{"compound": "zinc-blende MgTe", "system": "under biaxial strain of +0.5% in the (110) plane", "method": "GW (G0W0@PBE)", "computed smallest direct gap [eV]": 3.645, "experiment": "unstrained MgTe (F-43m): band gap 3.5 eV (quoted in the Experimental column of Table 1)"}
{"compound": "Li2SSe3V2", "space_group": "P3m1", "method": "PBEsol", "bulk modulus [GPa]": 76}
{"compound": "Co2Ni3Ru2", "space_group": "Cmmm", "system": "in the unit cell of Fe2Co2Ni3", "method": "PBEsol", "magnetic moment [Bohr magnetons per atom]": 0.63}
{"compound": "Al4CaPd2Si2Sr", "space_group": "C2", "system": "under biaxial strain of -1.2% in the (100) plane", "method": "HSE03+SOC", "computed electronic band gap [eV]": 0.00}
{"compound": "C20H20F6O4PS12", "space_group": "P-1", "system": "under 6 GPa pressure", "method": "rVV10", "mean atomic volume [Å3/atom]": 9.6, "experiment": "C20H20F6O4PS12 (P-1) at ambient pressure: volume 12.20 Å³/atom (293 K, diffraction)"}
{"compound": "Hg2SSeTl4", "space_group": "P2/m", "method": "r2SCAN", "formation energy per atom [eV per atom]": -0.30}
{"compound": "C16H15", "space_group": "P-1", "method": "LDA", "remark": "doubtful", "directionally averaged hole effective mass (harmonic mean) [m_e]": 1.952}
{"compound": "ordered SnS0.2Se1.8", "space_group": "P3m1", "method": "rVV10", "stiffness matrix element C33 [GPa]": 32.69, "stiffness matrix element C44 [GPa]": 9.09, "ν_H": 0.290}
{"compound": "CTe2", "space_group": "Cmce", "system": "under 0.5 GPa pressure", "method": "HSE06+D3", "computed smallest direct gap [eV]": 1.353}
{"compound": "zinc-blende AlSb", "method": "PBEsol", "remark": "without LO-TO splitting", "highest optical phonon frequency at Γ [cm-1]": 311, "experiment": "highest zone-centre phonon 319 cm⁻¹ (infrared reststrahlen reflectivity)"}
{"compound": "ErO8Rb3V2", "space_group": "P-3m1", "system": "+2.4% biaxial strain parallel to (11-20), zero out-of-plane strain", "method": "PBEsol", "remark": "not the ground state", "mean NN distance [Å]": 2.009, "shortest Er nearest-neighbour distance [Å]": 2.238, "longest center-to-vertex distance in the Er coordination polyhedron [Å]": 2.273}
{"compound": "Cu3Fe2Ge", "space_group": "P6_3/mmc", "method": "OFR2", "electronic DOS in a window of about ±0.4 eV centered on the Fermi energy [states/eV per atom]": 0.574, "DOS spin polarization near E_F [%]": -42.41, "highest spin magnetic moment among all atomic sites [μ_B]": 2.753}
{"compound": "Ag2Ba", "space_group": "P6/mmm", "method": "mBEEF", "mean atomic volume [Å3/atom]": 30.6, "experiment": "Ag2Ba (Imma): volume 28.16 Å³/atom (diffraction)"}
{"compound": "CdLi4N2", "space_group": "C2/m", "method": "MN15-L", "remark": "doubtful", "CBM effective mass [m_e]": 0.61}
{"compound": "Al5GaN6Zr12", "space_group": "P-62m", "method": "PET-OMat-S (machine-learned potential)", "bulk modulus [GPa]": 128}
{"compound": "Ir4Mg3Si", "space_group": "I4/mmm", "method": "r2SCAN+SOC", "mean atomic volume [Å3/atom]": 14.0}
{"compound": "beta-W-type InNb3", "system": "under biaxial strain of +2% in the (001) plane", "method": "LDA", "electronic DOS in a window of about ±0.2 eV centered on the Fermi energy [states/eV per atom]": 1.578}
{"compound": "kotulskite (PdTe)", "space_group": "P63/mmc", "system": "+1.5% shear strain between [1-100] and [0001]", "method": "SevenNet-0 (machine-learned potential)", "frequency of the lowest Γ-point optical mode (negative values denote imaginary frequencies) [cm-1]": 46.17}
{"compound": "Mn4Pt3", "space_group": "R3", "system": "under 20 GPa pressure", "method": "r2SCAN", "remark": "not the ground state", "magnetic moment [Bohr magnetons per atom]": 2.27}
{"compound": "cotunnite HfO2", "space_group": "Pnma", "system": "-1% uniaxial strain along [010]", "method": "PBEsol", "strong-absorption onset (α = 10 μm⁻¹) [eV]": 5.145, "spectral reflectance at 589 nm [%]": 18.04, "refractive index at a wavelength of 589 nm": 2.477, "k (589 nm)": 0.000, "refractive index at a wavelength of 193 nm": 3.312, "k (193 nm)": 0.980, "experiment": "unstrained HfO2 (phase not stated): refractive index 2.08 (at 600 nm, 298 K)"}
{"compound": "NbO8P2Rb", "space_group": "C2/m", "method": "r2SCAN", "remark": "doubtful", "directionally averaged hole effective mass (harmonic mean) [m_e]": 3.443}
{"compound": "S2Se2Te2Ti2W", "space_group": "P3m1", "system": "in the unit cell of WMo2S2Se2Te2", "method": "r2SCAN+rVV10", "electronic DOS in a window of about ±0.4 eV centered on the Fermi energy [states/eV per atom]": 0.534}
{"compound": "C2SiTi", "space_group": "P6_3mc", "method": "HSE06", "computed electronic band gap [eV]": 1.87}
{"compound": "Au4PtY", "space_group": "F-43m", "method": "PBEsol", "electronic DOS in a window of about ±0.2 eV centered on the Fermi energy [states/eV per atom]": 0.537}